Computed values

Crystal  Space group  System  Functional  Remark  Result  expt.
GaSn₃  No. 225  at 1.5 GPa  DFT-PBE  -  computed band-gap energy 0.00 eV  -
delta-WN  P-6m2  -  AM05  -  average volume per atom 10.1 Å^3/atom  volume 10.23 Å³/atom (diffraction)
ordered GeS₀.₂₅Se₁.₇₅  No. 156  -  rev-vdW-DF2  -  density of states within about 0.4 eV of the Fermi energy 0.308 states/eV per atom  -
Nb₂VN₃  No. 12  -  DFT-r2SCAN  -  average volume per atom 10.1 Å^3/atom  -
MgCdInGa₃O₈  No. 160  -  MACE-MPA-0 (machine-learned potential)  -  average volume per atom 11.9 Å^3/atom  -
ordered Ta₀.₅Nb₀.₅S₂  No. 187  -  rVV10  -  lowest zone-center optical phonon frequency (negative if imaginary) 28.89 cm⁻¹  -
ordered In₀.₅Al₀.₅P  No. 156  -  DFT-r2SCAN  -  computed Eg (direct) 1.655 eV  In0.5Al0.5P (alloy, F-43m): smallest direct gap 2.61 eV (film, 6e+17 carriers per cm³, p-type cladding layer in laser structure, photoreflectance)
AlB₅As₆  No. 6  +2% biaxial strain in the (100) plane  rev-vdW-DF2  -  strain energy per atom 10.10 meV/atom; mean in-plane stress (negative in compression) 5.119 GPa  -
Al₂O₂Se  No. 139  -  MACE-MPA-0 (machine-learned potential)  -  average volume per atom 12.5 Å^3/atom  -
MnFe₂Co₂Ni₇  No. 47  -2% biaxial strain in the (001) plane  DFT-PBE  -  cell length a 3.460 Å; lattice parameter b 3.519 Å; c lattice constant 10.84 Å; volumetric mass density 8.750 g/cm3; mean nearest-neighbour distance 2.463 Å; shortest bond length from Fe to its first coordination sphere 2.453 Å  -
ordered WSe₁.₅Te₀.₅  No. 156  +1% biaxial strain in the (0001) plane  PBE0@PBE  -  computed band-gap energy 1.88 eV  -
Mn₂P₂O₇  No. 14  +1.6% biaxial strain in the (001) plane  RPBE  not the ground state  mh* (harmonic average over directions) 1.576 mₑ; maximum atom-resolved spin moment 4.581 μ_B  -
YSc₂Ga₂N₅  No. 160  -  DFT-PBE  -  computed Eg (direct) 1.443 eV  -
Bi₅SbSeTe₈  -  two-dimensional (2D) nanosheet, +1% biaxial strain in its plane  revPBE+D3(BJ)  -  valence band maximum below the vacuum level 5.27 eV  -
ScSbGe₂Te₂  No. 99  +1% biaxial strain in the (001) plane, other dimensions held  DFT-PBEsol  -  strain energy per atom 2.164 meV/atom; mean in-plane stress (negative in compression) 1.511 GPa  -
Sr₂AlNbO₆  No. 123  -  PW91  doubtful: it includes the strain energy of another functional's geometry  formation energy -2.99 eV/atom  -